Q: What does SevenNet-0 (machine-learned potential) give for triclinic lithium copper tungsten oxide Li2CuW2O8 (#2)?
A: The average volume per atom is 11.4 A^3/atom.
Measurements on it find a volume of 10.64 Å³/atom (diffraction).

Q: What does MACE-MPA-0 (machine-learned potential) give for trigonal copper gallium sulfide CuGaS2 (#156)?
A: The average volume per atom is 19.3 A^3/atom.
When CuGaS2 (I-42d) is measured, the volume is 18.72 Å³/atom (diffraction).

Task: estimate the SevenNet-0 (machine-learned potential) result for NaLaHf2O6 (I-42m).
Answer: average volume per atom 13.5 A^3/atom

Q: What does LDA give for Bi3SbO4Br4 (I4mm)?
A: The average volume per atom is 19.6 A^3/atom.

Q: What does SevenNet-0 (machine-learned potential) give for trigonal Cs3P2Cl9 (#164)?
A: The average volume per atom is 36.1 A^3/atom.

Task: estimate the PET-OMAD-S (machine-learned potential) result for cubic LaIn3 intermetallic (#221).
Answer: average volume per atom 26.0 A^3/atom

Task: estimate the PBE result for monoclinic osmium ruthenium arsenide OsRuAs4 (#10).
Answer: average volume per atom 17.3 A^3/atom

Q: What does MACE-MPA-0 (machine-learned potential) give for trigonal zirconium vanadium nitride ZrV2N3 (#164)?
A: The average volume per atom is 9.8 A^3/atom.

Q: What does PBE give for Cd5S4Se (R3m)?
A: The average volume per atom is 26.8 A^3/atom.

Task: estimate the PET-OMat-S (machine-learned potential) result for rhombohedral Mg6P3As (#166).
Answer: average volume per atom 22.4 A^3/atom

Task: estimate the SevenNet-l3i5 (machine-learned potential) result for orthorhombic hafnium titanium oxide Hf3TiO8 (#71).
Answer: average volume per atom 12.2 A^3/atom

Task: estimate the MACE-MPA-0 (machine-learned potential) result for orthorhombic Zn2SiO4 (#55).
Answer: average volume per atom 9.5 A^3/atom
Measurements on Zn2SiO4 (R-3) find a volume of 12.42 Å³/atom (diffraction).